Computed values

Within DFT-r2SCAN, Hf6PtAl2 (P-62m) (-0.8% uniaxial strain along [1-100]) is found to have a volume of 20.0 Å³ per atom.
Within rVV10, ordered Mg₂TeI₁.₅Br₀.₅ (Cm, #8) is found to have a volume of 30.8 Å³ per atom.
Within vdW-DF-cx, Pb₃Rb₂Te₅ (C2/m, #12) is found to have a volume of 39.9 Å³ per atom.
Co₂GeLa₂ (R3̄m, #166) was studied in DFT-r2SCAN, where its volume equals 24.5 Å³ per atom.
N₄Sc₃Zr (Pm3̄m, #221) was studied in DFT-r2SCAN, where its volume equals 11.6 Å³ per atom.
Au₃Cu₂ (R3̄m, #166) was studied in SevenNet-l3i5 (machine-learned potential), where its volume equals 15.9 Å³ per atom.
Co₅NiTe₈ (F4̄3m, #216) was studied in MACE-MPA-0 (machine-learned potential), where its volume equals 21.2 Å³ per atom.
CdCu₂In₂Se₅ (Cm, #8) (under biaxial strain of +1.6% in the (001) plane) was studied in DFT-r2SCAN, where its volume equals 25.7 Å³ per atom.
La₂N₂Se₂Sn (I4/mmm, #139) was studied in DFT-HSE06, where its volume equals 19.8 Å³ per atom.
Within rev-vdW-DF2, ordered MoTe₀.₂₅S₁.₇₅ (R3m, #160) is found to have a volume of 19.0 Å³ per atom.
Within DFT-PBEsol, Hf₆InPbZn₄ (I4/mmm, #139) (under biaxial strain of +1% in the (001) plane) is found to have a volume of 18.9 Å³ per atom.
MoTi3S4Se4 (P3m1) was studied in rev-vdW-DF2, where its volume equals 20.1 Å³ per atom.
Al₃As₃BSb (Amm2, #38) (-3% uniaxial deformation along [001]) was studied in DFT-r2SCAN, where its volume equals 21.6 Å³ per atom.
Within r2SCAN+SOC, W3Au (Pm-3n) (-0.8% uniaxial strain along [111]) is found to have a volume of 16.0 Å³ per atom.
BaCa3O4 (Cmmm) was studied in MACE-MPA-0 (machine-learned potential), where its volume equals 16.1 Å³ per atom.
CoGaHfPd (F4̄3m, #216) was studied in DFT-HSE06, where its volume equals 15.4 Å³ per atom.
Within DFT-PBEsol, Cu₂MnO₆S (R3, #146) (remark: doubtful) is found to have a volume of 9.5 Å³ per atom.
Mo₃Ta₂ (I4/mmm, #139) was studied in DFT-r2SCAN, where its volume equals 16.4 Å³ per atom.
Within MACE-MPA-0 (machine-learned potential), YScSe2O6F2 (Pm) is found to have a volume of 16.2 Å³ per atom.
Within DFT-PBEsol, Fe₅GeMn₆ (Immm, #71) (remark: doubtful) is found to have a volume of 10.6 Å³ per atom.
Within DFT-PBEsol, y-O₇Si₂Y₂ (under biaxial strain of -1% in the (010) plane) is found to have a volume of 12.6 Å³ per atom. When unstrained O7Si2Y2 (P21/m) is measured, the volume is 12.79 Å³/atom (diffraction).
SrTiH4 (R-3m) (at 4 GPa) was studied in vdW-DF3-opt2, where its volume equals 10.0 Å³ per atom.
Within DFT-HSE06, GeNiPd (P4/nmm, #129) is found to have a volume of 13.4 Å³ per atom.
TaNbSn4 (I422) (+1.5% biaxial strain in the (110) plane) was studied in DFT-HSE06, where its volume equals 22.6 Å³ per atom.
CdPbS₃SeSn₂ (Cm, #8) was studied in DFT-PBEsol, where its volume equals 24.0 Å³ per atom.
Within rev-vdW-DF2, Bi₄SiTe₇ (P3̄m1, #164) (at 2 gigapascals) is found to have a volume of 31.4 Å³ per atom.
LaY3Ge2Mo2O16 (C2) (-1.5% biaxial strain in the (010) plane) was studied in MACE-MPA-0 (machine-learned potential), where its volume equals 12.5 Å³ per atom.
Au7Ni (I4/mmm) was studied in DFT-HSE06, where its volume equals 16.7 Å³ per atom.
ordered Cd₀.₅Zn₀.₅Te (P4̄m2, #115) (+3% uniaxial deformation along [110]) was studied in PET-OMAD-S (machine-learned potential), where its volume equals 31.2 Å³ per atom.
ScFeCr2O6 (R3) was studied in DFT-PBEsol (remark: not the ground state), where its volume equals 10.1 Å³ per atom.
AsGa₃Te₃ (R3m, #160) was studied in DFT-PBEsol, where its volume equals 26.1 Å³ per atom.
cubic FeLaO₃ was studied in WC (remark: doubtful), where its volume equals 11.2 Å³ per atom. Experiment gives FeLaO3 (Pnma) a volume of 12.10 Å³/atom (50 K, diffraction).